DFT results

DFT (PBEsol) predicts that Al3As2Sb in #156 (remark: without LO-TO splitting) has a highest optical phonon frequency at Γ of 368 cm⁻¹.
PET-MAD-S 1.6 (machine-learned potential) predicts that the cobalt nickel arsenide CoNiAs2 in #164 (uniaxially strained by -2.4% along [11-20]) (remark: without LO-TO splitting) has a highest optical phonon frequency at Γ of 305 cm⁻¹.
DFT (PBEsol) predicts that the scandium aluminum nitride Sc2AlN3 in #164 (uniaxially strained by -1.6% along [0001]) (remark: without LO-TO splitting) has a highest optical phonon frequency at Γ of 704 cm⁻¹.
DFT-LDA gives intermetallic Li3Ag in #225 (remark: without LO-TO splitting) a highest optical phonon frequency at Γ of 379 cm⁻¹.
MACE-MPA-0 (machine-learned potential) predicts that Ag3Cu2NiSn2 in Pmm2 (remark: without LO-TO splitting) has a highest optical phonon frequency at Γ of 170 cm⁻¹.
DFT (r2SCAN) predicts that α-PbF2 in Pnma (remark: without LO-TO splitting) has a highest optical phonon frequency at Γ of 357 cm⁻¹. When PbF2 (Fm-3m) is measured, the highest zone-centre phonon is 257 cm⁻¹ (300 K, Raman scattering).
DFT (PBEsol) gives the magnesium zinc oxide Mg5ZnO6 in #65 (external pressure of 5 GPa) (remark: without LO-TO splitting) a highest optical phonon frequency at Γ of 577 cm⁻¹.
DFT (r2SCAN) predicts that AlB2-type yttrium diboride (+2% isotropic strain within the (0001) plane) (remark: without LO-TO splitting) has a highest optical phonon frequency at Γ of 597 cm⁻¹.
MACE-MPA-0 (machine-learned potential) predicts that intermetallic Au3AgSn4 in #51 (remark: without LO-TO splitting) has a highest optical phonon frequency at Γ of 162 cm⁻¹.
PBE+D3(BJ) predicts that beryllium bromide in #72 (uniaxially strained by -3.6% along [001]) (remark: without LO-TO splitting) has a highest optical phonon frequency at Γ of 605 cm⁻¹. Experimentally, unstrained BeBr2 (Ibam) has a highest zone-centre phonon of 585 cm⁻¹ (powder, Raman spectroscopy).
DFT (PBEsol) gives NiHg4 in Im-3m (remark: without LO-TO splitting) a highest optical phonon frequency at Γ of 222 cm⁻¹.
SevenNet-0 (machine-learned potential) gives the vanadium zirconium nitride VZr7N8 in #164 (remark: without LO-TO splitting) a highest optical phonon frequency at Γ of 485 cm⁻¹.